First-principles data

Compound; Symmetry; measured; Functional; Remark; Formation energy from the elements [eV per atom]
lithium palladium iodide (Li2PdI6); I4/mmm, no. 139; -; DFT (r2SCAN); -; -0.64
intermetallic CoCu; Pm-3m, no. 221; -; DFT-PBE; doubtful: it includes the strain energy of another functional's geometry; 0.28
Hf2Nb2VC5; R3m; -; DFT-PBE; doubtful: it includes the strain energy of another functional's geometry; -0.70
barium silicide (BaSi2); P6/mmm, no. 191; BaSi2 (Pnma): formation enthalpy -140 kJ/mol, or -0.484 eV/atom (powder, Knudsen effusion vapour pressures); SCAN; doubtful: it includes the strain energy of another functional's geometry; -0.36
tau-MnAl; -; MnAl (phase not stated): formation enthalpy -43.4 kJ/mol, or -0.225 eV/atom; PET-OMat-S (machine-learned potential); -; -0.30
zirconium tantalum carbide (ZrTaC); P3m1, no. 156; -; DFT-PBE; -; -0.59
RbCaI3; Pnma; -; PET-OMAD-S+D3(BJ) (machine-learned potential); -; -1.93
intermetallic Ca4AlBi; P4mm, no. 99; -; DFT (r2SCAN); -; -0.48